DFT results

When A15 trivanadium silicide is calculated with AM05, the net moment is 0.0 μB/atom. When spinel tin nitride is calculated with DFT-PBEsol, the computed least direct gap is 0.48 eV. In experiments on Sn3N4 (Fd-3m), the band gap is 1.6 eV (powder, soft X-ray absorption and emission spectroscopy). We ran DFT-PBE on 1T-platinum disulfide (P-3m1) (remark: it relaxed far from the starting structure) and found that its volume is 24 Å³/atom. Experiment gives it a volume of 18.26 Å³/atom (diffraction). We ran mTASK on Fe2 Mo3 O8 (P6_3mc) (at the r2SCAN+U geometry) and found that its computed least direct gap is 0.49 eV. Measurements on Fe2 Mo3 O8 (P63mc) find a band gap of 1.08 eV (300 K, ellipsometry). We ran DFT-PBE on MnIrSn (F-43m) (remark: in its own antiferromagnetic order) and found that its net moment is 0.0 μB/atom. When Al1 In1 P2 (I-42d) (structure relaxed at the r²SCAN level) is calculated with B3LYP, the computed band gap is 3.0 eV. As measured, Al0.5In0.5P (alloy, F-43m) has a smallest direct gap of 2.61 eV (film, 6e+17 carriers per cm³, p-type cladding layer in laser structure, photoreflectance). We ran DFT (LDA) on cerium phosphate (P2_1/c) and found that its volume is 12 Å³/atom. As measured, CePO4 (P21/c) has a volume of 12.45 Å³/atom (diffraction). When cubic gadolinium oxide is calculated with revPBE+D3, the lattice constant a is 10.782 Å. As measured, Gd2O3 (Ia-3) has a = 10.815 Å (single crystal, 300 K, single-crystal X-ray diffraction). When Ge3 Ta5 (I4/mcm) is calculated with DFT (r2SCAN), the volume is 17 Å³/atom. When C16 Zr2Ni (I4/mcm) is calculated with r2SCAN+D3, the net moment is 0.0 μB/atom. When iron pyroborate (P-1) is calculated with B3LYP, the lattice constant a is 3.349 Å, the lattice constant b is 6.132 Å, the lattice constant c is 9.431 Å, the cell angle α is 103.89 degrees, the cell angle β is 91.76 degrees and the cell angle γ is 91.52 degrees. In experiments on it, a = 3.231, b = 6.157, c = 9.355 Å (single crystal, single-crystal diffraction, on the paper's own axes). We ran PBE0 on cubic barium titanate (Pm-3m) and found that its computed least direct gap is 4.05 eV. Measurements on it find a band gap of 3.41 eV (thermal gap from high-temperature equilibrium conductivity (above 600 C), conductivity minimum vs PO2). When SrSeO4 (P21/c) is calculated with revPBE, the lattice constant a is 7.047 Å, the lattice constant b is 7.591 Å, the lattice constant c is 8.882 Å and the cell angle β is 126.20 degrees. Experiment gives SrSeO4 (P21/c) b = 7.34 Å (single crystal, single-crystal X-ray diffraction, on the paper's own axes). When chalcopyrite zinc silicon arsenide (I-42d) is calculated with B3LYP, the computed least direct gap is 1.85 eV. When it is measured, the smallest direct gap is 2.13 eV (chalcopyrite, 300 K, A transition, pseudodirect material). We ran PBE+D3 on Bi6 Cu3 I1 S10 (Pnma) and found that its volume is 23 Å³/atom. As measured, it has a volume of 23.98 Å³/atom (296 K, diffraction). We ran vdW-DF2 on α-samarium (R-3m) (remark: 4f moments left out) and found that its net moment is 0.0 μB/atom. We ran PBE+D3 on gadolinium monosilicide (Pnma) and found that its spin moment of Gd is 7.04 μB. When manganese tungstate (P2/c) is calculated with LAK, the volume is 12 Å³/atom. When it is measured, the volume is 11.53 Å³/atom (diffraction). When chalcopyrite copper gallium diselenide is calculated with HSEsol, the volume is 21 Å³/atom. As measured, it has a volume of 21.76 Å³/atom (293 K, diffraction). When Al1 N1 Ti2 (P6_3/mmc) is calculated with DFT (r2SCAN), the energy of formation is -1.3 eV/atom. We ran BLYP on FeSb2O4 (P42/mbc) (remark: without LO-TO splitting) and found that its top optical phonon is 648 cm-1. When it is measured, the highest zone-centre phonon is 709 cm⁻¹ (polarised Raman). We ran DFT-PBE on Tl-2212 (Tl-2212) and found that its spin moment of Cu is 0.00 μB. When L21 Ni2TiGa is calculated with MS2, the net moment is 0.0 μB/atom. We ran PBE0 on Al4 Ba1 Se7 (Pc) and found that its volume is 27 Å³/atom. Experiment gives it a volume of 25.32 Å³/atom (93 K, diffraction). We ran RPBE on tungsten and found that its bulk modulus is 295 GPa. Measurements on it find a bulk modulus of 310 GPa (bcc). When indium arsenide (structure relaxed with r2SCAN+rVV10) is calculated with AFQMC (remark: in a supercell of 8 atoms, carried to the infinite crystal by the RPA), the volume is 28 Å³/atom. Experiment gives it a volume of 27.79 Å³/atom (diffraction). When spinel CdSc2S4 is calculated with hybrid DFT (HSE06), the lattice constant a is 10.782 Å. In experiments on it, a = 10.726 Å (experimental value from ICSD). When I6 Te1 Tl2 (P2_1/c) is calculated with vdW-DF-cx, the energy of formation is -0.4 eV/atom. We ran DFT-PBEsol on AlB2-type chromium diboride and found that its lattice constant a is 2.958 Å and its lattice constant c is 2.943 Å. As measured, it has a = 2.974, c = 3.071 Å (ceramic, 298 K, X-ray powder diffraction). We ran revTPSS on Ni2NbAl (Fm-3m) and found that its net moment is 0.0 μB/atom. When Cd1 Cs2 Ge3 Se8 (P2_12_12_1) is calculated with vdW-DF3-opt2, the energy of formation is -0.6 eV/atom. We ran PBE0 on tellurium tetrachloride (C2/c) (remark: it relaxed far from the starting structure) and found that its computed least direct gap is 4.90 eV.